Computed values

compound & symmetry & case & method & result & measured \\
\hline
rhodochrosite (MnCO3) & No. 167 & - & DFT-r2SCAN & maximum altermagnetic spin splitting 0.06 eV; altermagnetic (AM) stabilisation energy ΔE = min(E_non-AM) − min(E_AM) 6.3 meV per magnetic atom & - \\
Ba3AsI3 & No. 11 & - & DFT-r2SCAN & V/N 47 A^3/atom & - \\
KAl(CO3)2 & R-3m & no spin & DFT-r2SCAN & computed E_gap 3.9 eV & - \\
BaMgTiO4 & I-4 & - & DFT-HSE06 & computed E_g^dir 6.08 eV & - \\
manganotapiolite (MnTa2O6) & - & - & PBE+U & V/N 12 A^3/atom & MnTa2O6 (Pbcn): volume = 11.71 Å³/atom (diffraction) \\
MgZrF6 & Fm-3m & - & DFT-PBEsol & V/N 16 A^3/atom & - \\
Mn4CN2 & P4/mmm & - & DFT-r2SCAN & magnetic moment 0.0 μB/atom & - \\
PON & No. 42 & - & r2SCAN+rVV10 & formation energy from the elements -1.3 eV per atom & PON (alloy, I-42d): formation enthalpy = -371.7 kJ/mol (298 K, high-temperature solution calorimetry in sodium molybdate melt) \\
MnF2·H2O & Amm2 & - & r2SCAN+U & formation energy from the elements -2.0 eV per atom & - \\
MnOs2O6 & No. 149 & - & r2SCAN+U & magnetic moment 0.5 μB/atom & - \\
FeBr2 & No. 58 & - & r2SCAN+U+rVV10 & maximum atomic magnetic moment μ_max 3.63 μ_B; μ_0M_s 0.00 T; E(lowest non-FM order) − E(FM) -26.7 meV per magnetic atom & FeBr2 (CdI2 type, P-3m1): ordered moment = 4.4 μB (for Fe, extrapolated to 0 K); FeBr2 (P-3m1): saturation moment per atom = 1.416 μB (in a saturating field, 4.2 K, magnetization above the metamagnetic transition at 3.15 T) \\
CrVO(PO4) & C2/c & - & DFT-r2SCAN & maximum atomic magnetic moment μ_max 2.31 μ_B; μ_0M_s 0.00 T; E(lowest non-FM order) − E(FM) -218 meV per magnetic atom & - \\
NaVReO6 & F-43m & - & DFT-PBE & shear elastic modulus 107 GPa; E-modulus 267 GPa & - \\
CaMnO2 & No. 15 & - & r2SCAN+U & D_calc 4.28 g cm⁻³; energy relative to competing phases 22 meV atom⁻¹ & - \\
LiSiON & Pca21 & - & DFT-r2SCAN & D_calc 2.76 g cm⁻³; energy relative to competing phases -15 meV atom⁻¹; E_coh per atom 5.51 eV per atom & - \\
Li2MnAlTe4 & No. 82 & - & DFT-PBE & D_calc 4.13 g cm⁻³; energy relative to competing phases 92 meV atom⁻¹; E_coh per atom 3.05 eV per atom; density of states at the Fermi level 0.37 per eV per atom & - \\
ScC2O4Br3 & C2/m & - & r2SCAN+rVV10 & D_calc 2.90 g cm⁻³; energy relative to competing phases 74 meV atom⁻¹; E_coh per atom 5.09 eV per atom & - \\
Co2B & No. 180 & - & DFT-r2SCAN & D_calc 8.29 g cm⁻³; energy relative to competing phases 9 meV atom⁻¹; E_coh per atom 5.40 eV per atom; density of states at the Fermi level 0.71 per eV per atom & Co2B (I4/mcm): density = 8100 kg/m³ \\
K2CoPdF6 & No. 2 & - & r2SCAN+U & D_calc 4.14 g cm⁻³; energy relative to competing phases 5 meV atom⁻¹ & - \\
Be2TcN3 & No. 194 & - & DFT-r2SCAN & magnetic moment 0.0 μB/atom & - \\
Ca2BN2Br & No. 166 & - & DFT-PBE & computed E_g^dir 3.32 eV & - \\
RbHSO4 & No. 1 & wavelength: 532 & at 532 nm, r2SCAN carried to HSE06's gap by Miller's rule & maximum phase-matched d_eff at 532 nm 0.53 pm/V; squared phase-matched non-linear coefficient over refractive index cubed at 532 nm 0.085 pm²/V²; powder d_eff (λ = 532 nm) 0.58 pm/V; largest nonlinear optical coefficient d at 532 nm with all waves polarised in the same direction 1.01 pm/V & - \\
Lu2MnO2I4 & No. 115 & - & r2SCAN+rVV10 & D_calc 6.49 g cm⁻³; energy relative to competing phases 37 meV atom⁻¹; E_coh per atom 4.88 eV per atom & - \\
Mn2CoSb2 & No. 72 & - & DFT-r2SCAN & D_calc 7.12 g cm⁻³; energy relative to competing phases 71 meV atom⁻¹; E_coh per atom 3.39 eV per atom; density of states at the Fermi level 0.41 per eV per atom & - \\